| crystal | space group | system | method | result | experiment |
|---|---|---|---|---|---|
| Ag$_3$TaSe$_4$ | I$\bar{4}$2m | - | r2SCAN+rVV10 | volume 26.3 Å³ per atom | - |
| GeNbSe | P4/nmm | - | r2SCAN+rVV10 | density 7.04 g/cm³; energy above competing phases 124 meV/atom; cohesive energy 5.10 eV/atom; states at Fermi level 0.45 per eV per atom | - |
| LiCu$_2$PS$_4$ | Pnma | - | HSE06+D3 | theoretical least direct gap 2.84 eV; density 3.44 g/cm³; energy above competing phases 40 meV/atom | - |
| Lu$_{15}$MgTi$_7$SbO$_{40}$ | P1 | - | r2SCANh | density 7.04 g/cm³; energy above competing phases 74 meV/atom | - |
| MoPt3 | I4/mmm | - | r2SCAN | net moment 0.12 μB per atom | - |
| Sc2TaS6 | R-3 | (0001) surface | r2SCAN+D4 | work function 6.86 eV | - |
| AgAlHfSe4 | P4122 | - | HSE06 | theoretical least direct gap 1.32 eV; theoretical band gap with spin-orbit coupling 1.19 eV; density 6.25 g/cm³; energy above competing phases 80 meV/atom | - |
| Zn$_3$(BO$_3$)$_2$ | Pnnm | (100) face, against: CdTe | HSE06, as a correction to r2SCAN+rVV10 | ionisation energy by HSE06 6.29 eV; electron affinity by HSE06 1.48 eV | - |
| Sc$_3$O | R$\bar{3}$m | - | r2SCAN | density 3.08 g/cm³; cohesive energy 5.26 eV/atom; states at Fermi level 0.517 per eV per atom | - |
| Y2Te2O7 | P2/c | - | r2SCAN | density 5.50 g/cm³; energy above competing phases 73 meV/atom; cohesive energy 5.34 eV/atom | - |
| Lu$_3$YO$_6$ | Ia$\bar{3}$ | - | HSE06 | theoretical least direct gap 5.50 eV | - |
| ZnP$_2$ | Pna2$_1$ | - | HSE06 | theoretical band gap 2.15 eV | ZnP2 (P41212): band gap = 2.21 eV (optical spectra) |
| KBa$_5$BiZn$_3$Ge$_5$O$_{19}$(O$_2$) | P2$_1$ | - | HSE06 | theoretical band gap 4.32 eV | - |
| LaGeTaO$_6$ | P312 | - | r2SCAN | net moment 0.00 μB per atom | - |
| K$_2$PbSnIBrCl$_4$ | P$\bar{1}$ | (111) face | r2SCAN+rVV10 | surface energy 0.23 J/m² | - |
| CaMg$_2$N$_2$ | P$\bar{3}$m1 | - | r2SCAN | volume 13.0 Å³ per atom | - |
| Hf$_4$Si$_5$Se | Cmcm | - | r2SCAN | density 9.08 g/cm³; energy above competing phases 14 meV/atom; cohesive energy 5.96 eV/atom; states at Fermi level 0.26 per eV per atom | - |
| Sr2CuPaO6 | P21/c | (110) surface | r2SCAN | surface energy 1.07 J/m² | - |
| KSrSiTe$_3$ | C2/m | - | PBEsol | change of the gap with temperature near 300 K at a fixed lattice -0.683 meV/K; electronic permittivity in PBEsol 5.30; static permittivity in PBEsol 8.5; mean energy of the polar phonons in PBEsol 18 meV | - |
| SrBePF | P4/nmm | - | HSE06 with spin-orbit coupling where it matters, averaged at 300 K, over all directions | mean hole mass in HSE06 0.62 mₑ | - |
| Ti$_6$O$_7$ | P3$_1$21 | - | r2SCAN | net moment 0.00 μB per atom | - |
| Ti$_4$C$_3$Te | P6$_3$/mmc | - | r2SCAN, for its lowest face | surface energy 0.08 J/m²; work function 4.58 eV | - |
| CoTe$_3$ | P2$_1$/c | (100) face, slab: large | r2SCAN | adsorption energy of COOH by r2SCAN -0.37 eV; adsorption energy of HCOO by r2SCAN -0.87 eV; adsorption energy of COOH less that of HCOO by r2SCAN 0.5 eV | - |
| ZnAlAsTe | Pmn21 | - | HSE06 | theoretical least direct gap 2.07 eV; theoretical band gap with spin-orbit coupling 1.89 eV | - |
| IrSbPS$_4$Br$_3$ | P$\bar{1}$ | - | r2SCAN+rVV10 | volume 27.5 Å³ per atom | - |
| Mg2Ga2Al4O11 | C2/m | (401) surface | r2SCAN | surface energy 1.07 J/m² | - |
| LaYCoAlO$_6$ | Pc | - | r2SCAN | bulk modulus 202 GPa | - |
| CsMoSb | P6$_3$/m | - | r2SCAN+rVV10 | volume 35.5 Å³ per atom | - |
| Pd$_3$Ti$_2$Ta$_2$O$_{12}$ | C2/m | (20$\bar{1}$) face | r2SCAN+U | surface energy 1.03 J/m² | - |
| Zr$_3$As | Cmcm | (130) face | r2SCAN | work function 3.83 eV | - |
| NiPd$_2$GeSi$_2$ | Pnma | spin polarisation off | r2SCAN | density 7.75 g/cm³; cohesive energy 4.77 eV/atom; states at Fermi level 0.263 per eV per atom | - |
| CaPd2Sn | P63/mmc | - | HSE06 | theoretical band gap 0.00 eV | - |